First-principles data

Calculations on trigonal KCaBiI6 (P312) with LDA yield a calculated smallest direct gap of 2.686 eV.
With RS-DDH+SOC, we obtain for IBr (Cmcm) a calculated smallest direct gap of 3.024 eV.
Calculations on rhombohedral Ge3Si5 (R3m) (using the Sn3Si5 cell parameters) with MS-PBEl yield a calculated smallest direct gap of 0.669 eV.
With HSE06, we obtain for trigonal CaTlO6Br (P312) (using the CaTlO6I cell parameters) a calculated smallest direct gap of 2.286 eV.
With HSE06, we obtain for tetragonal Li2TeBr4I2 (I4/m) a calculated smallest direct gap of 1.212 eV and a hole mass (harmonic mean over directions) of 0.122 m_e.
When unstrained InGaO3 (β-Ga2O3 type, C2/m) is measured, the band gap is 3.3 eV (approximate). Calculations on orthorhombic InGaO3 (Cmc21) (uniaxial strain ε = +1.5% along [100]) with rVV10 yield a calculated smallest direct gap of 1.168 eV.
As measured, unstrained ZnCd2Se3 (alloy, P63mc) has a band gap of 1.99 eV (295 K, photoluminescence). Calculations on trigonal ZnCd2Se3 (P3m1) (uniaxially strained by -3% along [0001], zero transverse strain) with HSE06 yield a calculated smallest direct gap of 1.705 eV, an energy relative to the unstrained cell of 7.330 meV/atom and a uniaxial stress, positive in tension of -2.926 GPa.
With optB88-vdW, we obtain for rhombohedral ScGaN2 (R3m) a calculated smallest direct gap of 2.102 eV.